[r2SCAN meta-GGA] CoCuAl5 [R3m]: magnetic moment = 0.1 μ_B/atom
[PBEsol+U] NpI3 [P63/m] (remark: not the ground state): magnetic moment = 1.0 μ_B/atom
[DFT (PBEsol)] SrMnIrAs2 (strontium manganese iridium arsenide) [F222], uniaxial strain ε = -1.6% along [001]: magnetic moment = 0.0 μ_B/atom
[rMS-RPBEl] intermetallic TaNbNiAl [F-43m], at the lattice parameters of TaMoNiAl: magnetic moment = 0.0 μ_B/atom
[DFT (PBEsol)] CrNi3 [Pmmm], +1% biaxial strain in the (001) plane: magnetic moment = 0.0 μ_B/atom
[r2SCAN meta-GGA] ClGdO4Sb2 [P4/mmm]: magnetic moment = 0.9 μ_B/atom
[DFT-LDA] potassium hexafluoroosmate(V) [R-3]: magnetic moment = 0.4 μ_B/atom
[DFT (PBEsol)] CsTlRuCl6 [F-43m]: magnetic moment = 0.2 μ_B/atom
[DFT (PBEsol)] FeGaIr2PdTi2Zn [I212121], uniaxial strain ε = -2.4% along [100]: magnetic moment = 0.0 μ_B/atom
[TM] PSeV [Immm]: magnetic moment = 0.2 μ_B/atom
[HSE06 hybrid DFT] NiCo2HfO6 (nickel cobalt hafnium oxide) [R3], +1.6% isotropic strain within the (0001) plane: magnetic moment = 0.2 μ_B/atom
[PBEsol+SOC] Fe6PtPd [Fm-3m], +0.5% uniaxial strain along [001]: magnetic moment = 2.0 μ_B/atom
[DFT (PBEsol)] ScMnGe (scandium manganese germanide) [Pnma] (remark: not the ground state): magnetic moment = 0.7 μ_B/atom
[DFT (PBEsol)] intermetallic Co5Al [P-62m], at a pressure of 2 GPa: magnetic moment = 1.1 μ_B/atom
[HSE06 hybrid DFT] MnMoSe3Te [Pm] (remark: doubtful): magnetic moment = 0.3 μ_B/atom
[HSE12s] BaFeLaO6Ta [Cm]: magnetic moment = 0.4 μ_B/atom
[vdW-DF-cx] La2NiO4 (lanthanum nickel oxide) [I4/mmm], +5.4% shear, axes [100] and [001] (remark: not the ground state): magnetic moment = 0.1 μ_B/atom
[r2SCAN meta-GGA] CuPtF6 (copper platinum fluoride) [P-1]: magnetic moment = 0.1 μ_B/atom
[DFT (PBEsol)] intermetallic Co2NiAl5 [R-3m], at a pressure of 4.5 GPa: magnetic moment = 0.4 μ_B/atom
[AM05] intermetallic CoTaMo4 [Cmmm], at the lattice parameters of TiTaMo4: magnetic moment = 0.3 μ_B/atom
[SCAN+rVV10] intermetallic Fe3Ni2 [P4/mmm]: magnetic moment = 1.9 μ_B/atom; vs experiment: Fe0.6Ni0.4 (alloy, Fm-3m): saturation moment per atom 1.82 μB
[DFT-LDA] Fe2CoB2 [Immm], at 5 GPa: magnetic moment = 0.7 μ_B/atom
[rVV10] CrGa2S4 (chromium gallium sulfide) [P-3m1]: magnetic moment = 0.5 μ_B/atom
[HSE06 hybrid DFT] Sr2RuAlO6 (strontium ruthenium aluminum oxide) [Fm-3m], -1% isotropic strain within the (001) plane (remark: not the ground state): magnetic moment = 0.3 μ_B/atom
[HSE06 hybrid DFT] Mg2MnN3 (magnesium manganese nitride) [P-1], uniaxial strain ε = -3% along [001]: magnetic moment = 0.0 μ_B/atom
[DFT-LDA] intermetallic IrNi3Cu4 [Cmm2]: magnetic moment = 0.1 μ_B/atom
[DFT (PBEsol)] Ni8Si (nickel silicide) [I4/mmm]: magnetic moment = 0.3 μ_B/atom
[HSE06 hybrid DFT] L12 CoPt3, +2% isotropic strain within the (110) plane: magnetic moment = 0.8 μ_B/atom; vs experiment: unstrained Co0.25Pt0.75 (Pm-3m): saturation moment per atom 0.7 μB
[r2SCAN meta-GGA] Co4Al3Ge (cobalt aluminum germanide) [Pmmm]: magnetic moment = 0.2 μ_B/atom
[HSE06 hybrid DFT] intermetallic MnAl6Pb2 [P-62m]: magnetic moment = 0.2 μ_B/atom
[r2SCAN meta-GGA] CoPtCuAl5 [P4mm]: magnetic moment = 0.1 μ_B/atom
[HSE06 hybrid DFT] intermetallic Nb2VPt [P42/mmc], magnetic moments reversed on every other (100) plane: magnetic moment = 0.0 μ_B/atom